* trigonal MgYIr2Ga2 (P-3m1, no. 164), +2% biaxial strain in the (0001) plane: SCAN+rVV10 cell volume per atom 18 Å³ per atom
* A15 trichromium silicide, -1.2% biaxial strain in the (110) plane: DFT-HSE06 cell volume per atom 11 Å³ per atom; vs expt.: unstrained Cr3Si (Pm-3n): volume = 11.81 Å³/atom (diffraction)
* orthorhombic Ti3Ta2NbW3Al3 (Cmm2, no. 35): DFT-HSE06 cell volume per atom 16 Å³ per atom
* trigonal RaMgPH (P3m1, no. 156): HSEsol cell volume per atom 22 Å³ per atom